DFT results

Task: estimate the HSE06 result for cubic MnRhCoAl in #215.
Answer: theoretical band gap 0.00 eV

Q: What does OFR2 give for tetragonal Au₆NiBi in #123?
A: The volume is 17.8 Å³/atom.

Q: What does r2SCAN give for orthorhombic Ru₃Ir₄Co in #38?
A: The volume is 13.6 Å³/atom.

In the lab, RbMnBi (P4/nmm) shows an ordered moment of 4.24 μB (powder, for Mn, 4.2 K, neutron diffraction).
Task: estimate the PBEsol result for tetragonal RbMnBi in #129 (remark: not the ground state).
Answer: density of states within about 0.2 eV of the Fermi level 0.692 states/eV per atom, spin polarisation near the Fermi level -36.26 %, largest spin moment on one atom 3.996 μB and orbital moment of the most magnetic element 0.085 μB

Task: estimate the HSE06 result for monoclinic BaYLiSe₃ in #11.
Answer: theoretical band gap 2.27 eV

Q: What does GAM give for hexagonal Nb₂Fe₃Co in #194?
A: The magnetic moment is 1.50 μB/atom.

Task: estimate the r2SCAN result for orthorhombic Co₇Ag in #42 (+3% biaxial strain in the (001) plane).
Answer: theoretical band gap 0.00 eV

Task: estimate the r2SCAN result for NiPtAl12 in P-1.
Answer: volume 15.1 Å³/atom

Task: estimate the AM05 result for Ta5Se4 in I4/m.
Answer: density of states within about 0.2 eV of the Fermi level 0.508 states/eV per atom

Task: estimate the GAM result for rhombohedral Mo₂GaC in #160.
Answer: formation energy 0.00 eV/atom

Measurements on unstrained Se (trigonal, P3121) find a hole mass of 1.4 m_e (density-of-states).
Task: estimate the r2SCAN+D3(BJ) result for gray Se (+3% uniaxial strain along [11-20]) (remark: doubtful).
Answer: hole mass (harmonic mean over directions) 0.403 m_e

Task: estimate the r2SCAN-L result for hexagonal Zr₂S in #194.
Answer: density of states within about 0.2 eV of the Fermi level 0.424 states/eV per atom